- AlIn2GaN4 (I-4): r2SCAN meta-GGA onset of strong absorption (10 per μm) 2.839 eV, reflectance at 589 nm 19.71 %, refractive index at 589 nm 2.564, extinction coefficient at 589 nm 0.269, refractive index at 193 nm 2.401, extinction coefficient at 193 nm 1.175
- NiAl7 (I4/mmm): WC calculated band gap 0.0 eV
- Sr4Sn3Si (Pmm2): PET-MAD-S 1.6 (machine-learned potential) formation energy -0.7 eV per atom
- Pd5Ag2As (I4/mmm): r2SCAN meta-GGA volume 16 Å³ per atom
- V5Re6Si (Cmmm): MACE-MPA-0 (machine-learned potential) bulk modulus 330 GPa
- Fe3Ge (Pm-3m): DFT-LDA density of states within about 0.2 eV of the Fermi level 0.907 states/eV per atom, mean Fermi velocity 2.243 10⁵ m/s, spin polarisation near the Fermi level -66.19 %, largest spin moment on one atom 2.098 μB [experiment: ordered moment 2.2 μB (for Fe, by magnetisation measurements)]
- BaGe3O4 (P-62c): r2SCAN meta-GGA volume 17 Å³ per atom
- PdTe2 (Pa-3), at 4 GPa: PBEsol+DMFT largest lasting moment of a d shell in the paramagnet 0.041 μB, largest instantaneous moment of a d shell 0.786 μB, mass enhancement of the quasiparticles 1.023